Simulation summary

- Ni$_4$HfSc in F$\bar{4}$3m: DFT-PBEsol mass density 9.581 g/cm³, nearest-neighbor distance averaged over all atoms 2.549 Å, unit-cell edge length a 6.823 Å, mean distance d$_{avg}$ of the 6 nearest atoms from the Ni site 2.412 Å
- SnCrMoSe6 in P3m1: rev-vdW-DF2 mass density 6.224 g/cm³, nearest-neighbor distance averaged over all atoms 2.591 Å, unit-cell edge length a 3.590 Å, cell length c 17.70 Å, mean distance d$_{avg}$ of the 6 nearest atoms from the Cr site 2.502 Å
- ZrSi$_2$O$_6$ in C2, +2% strain applied along the [100] axis: WC energy relative to the unstrained structure 1.354 meV atom⁻¹, uniaxial stress σ (positive in tension) 1.496 GPa
- Zn4S3Te in Cm, -2% biaxial strain in the (001) plane: SevenNet-0 (machine-learned potential) energy relative to the unstrained structure 4.778 meV atom⁻¹, mean in-plane stress σ$_∥$ (positive = tensile) -1.720 GPa
- willemite-II Si$_3$N$_4$: DFT-PBEsol electron effective mass m* 0.61 m_0 [experimental value: Si3N4 (amorphous): electron mass 0.5 m_e (film, approximate value)]
- MgCu2HfTe4 in I-4: DFT-PBE electron effective mass m* 0.52 m_0
- Sr2ZrHfO6 in P4/mbm: MACE-MPA-0+D3(BJ) (machine-learned potential) largest normal-mode wavenumber at the simulation cell's Brillouin-zone center 793.9 1/cm, relative energy E$_{rel}$ (reference: I4/m ordering) 0.174 meV atom⁻¹
- ZrPb4Ge5 in I-4: PET-OMat-S (machine-learned potential) single-crystal elastic constant C44 6.58 GPa, Poisson's ratio (Voigt–Reuss–Hill average) 0.436, polycrystalline longitudinal sound velocity 2.669 km s⁻¹, polycrystalline transverse sound velocity 0.900 km s⁻¹, θ$_D$^el 95.25 K
- Fe9CoPtPd in Pm: DFT-PBEsol formation energy 0.02 eV atom⁻¹
- Al$_3$Ga$_2$In$_2$P$_7$ in I$\bar{4}$m2, -1% strain applied along the [001] axis: DFT-PBEsol calculated band gap 1.43 eV
- CdGeO$_3$ in R$\bar{3}$c, (0001) plane strained biaxially by -2%: DFT-PBEsol calculated band gap 1.33 eV
- TlMo$_3$N in Pm$\bar{3}$m: PET-OMat-S (machine-learned potential) lowest Γ-point phonon frequency excluding acoustic modes (imaginary reported as negative) -40.82 1/cm
- ScLa2InO6 in R3: DFT-PBE electron effective mass m* 0.65 m_0
- MnIn2O4 in Fd-3m, -0.75% biaxial strain in the (001) plane: AM05+U largest atomic spin magnetic moment 4.587 μ_B
- SrBaF$_2$Br$_2$ in R$\bar{3}$m, in the unit cell of BaSrF$_2$Cl$_2$: DFT-PBEsol nearest-neighbor distance averaged over all atoms 2.790 Å, mean distance d$_{avg}$ of the 7 nearest atoms from the Br site 3.148 Å
- K$_2$ClF in P4/mmm: DFT (LDA) electron effective mass m* 0.48 m_0
- WAsI in P$\bar{6}$m2: DFT-r2SCAN N(E$_F$) 1.046 states/eV per atom
- SnGaN$_2$ in R$\bar{3}$m, at 7.5 gigapascals: DFT-PBEsol calculated band gap 0.00 eV
- LuYLa$_2$O$_6$ in P3m1, (0001) plane strained biaxially by -3%: DFT-PBEsol orientationally averaged effective hole mass (harmonic average) 1.436 m_0, energy relative to the unstrained structure 21.22 meV atom⁻¹, mean in-plane stress σ$_∥$ (positive = tensile) -8.140 GPa
- TiSn$_2$SiO$_8$ in Cmm2: DFT-PBEsol formation energy -2.31 eV atom⁻¹
- ordered Cd$_{0.5}$Zn$_{0.5}$S in P3m1, P3m1-ordered, unlike-pair fraction 38%: Stillinger-Weber (force field) energy per atom referenced to the P3m1-ordered phase with 25% unlike pairs 0.184 meV atom⁻¹
- Mn$_3$GeO$_5$ in P$\bar{4}$2$_1$m: DFT-r2SCAN total magnetic moment per atom 0.00 Bohr magnetons per atom
- SnScSbTe4, sheet: DFT-PBEsol orientationally averaged effective hole mass (harmonic average) 0.193 m_0
- Sn$_2$SrBa$_3$O$_8$ in Amm2: rigid-ion Morse (force field) lowest Γ-point phonon frequency excluding acoustic modes (imaginary reported as negative) 80.72 1/cm
- SiO2 in P6422, -1.6% biaxial strain in the (0001) plane: DFT-r2SCAN electron effective mass m* 0.53 m_0 [experimental value: SiO2 (amorphous): electron mass 0.5 m_e (film, tunnelling effective mass, thermally grown thin oxide, Fowler-Nordheim tunnelling)]
- CdTl$_2$GeTe$_4$ in I$\bar{4}$2m, -2% strain applied along the [001] axis: DFT-PBEsol calculated band gap 0.00 eV
- BiNaS$_2$ in Fdd2: HSE06+D3(BJ) calculated band gap 1.75 eV [experimental value: BiNaS2 (alloy, Fm-3m): band gap 1.4 eV (nanostructure, optical absorption)]
- SnAl$_2$BaO$_6$ in Imm2: DFT-PBE volume 11.5 A^3/atom
- GeSiN$_2$O in Cm, -1.5% strain applied along the [100] axis: DFT-PBE energy relative to the unstrained structure 1.806 meV atom⁻¹, uniaxial stress σ (positive in tension) -2.732 GPa
- Al$_3$B$_5$N$_8$ in Pmm2: rev-vdW-DF2 longest B–neighbour distance in the first coordination sphere 1.635 Å
- BiHgMg in F$\bar{4}$3m: SevenNet-0 (machine-learned potential) (remark: without LO-TO splitting) highest Γ-point phonon frequency 113 1/cm
- FeSi in P6$_3$/mmc, starting prototype: NiAs: DFT-PBEsol mass density 6.287 g/cm³, nearest-neighbor distance averaged over all atoms 2.345 Å, unit-cell edge length a 2.705 Å, cell length c 6.997 Å, shortest Fe–X distance (X any atom) 2.345 Å [experimental value: FeSi (cubic, P213): density 6.09 g/cm³ (theoretical density)]